DFT results

Task: estimate the r²SCAN+rVV10 result for trigonal Li3LaSb2 [P-3m1, #164].
Answer: volume 22.9 Å³ per atom

Q: What does DFT-PBE give for Ni2In-type MnCoSi [P63/mmc]?
A: The largest atomic moment is 2.46 μB, the magnetisation is 0.00 T, the size of the spin polarisation at Fermi level is 0.0 % and the lead of parallel spins over the best other order is -5 meV per magnetic atom.
In experiments on MnCoSi (Pnma), the ordered moment is 2.2 μB (powder, for Mn, neutron diffraction).

Task: estimate the DFT-r2SCAN result for hexagonal HfNi3H4 [P63mc, #186].
Answer: density 9.35 g/cm³, energy above competing phases 45 meV/atom, cohesive energy 3.94 eV/atom and states at Fermi level 0.12 per eV per atom

Q: What does DFT-r2SCAN give for triclinic NaH2SO4(HSO4) [P1, #1]?
A: The electronic permittivity by r2SCAN is 2.13.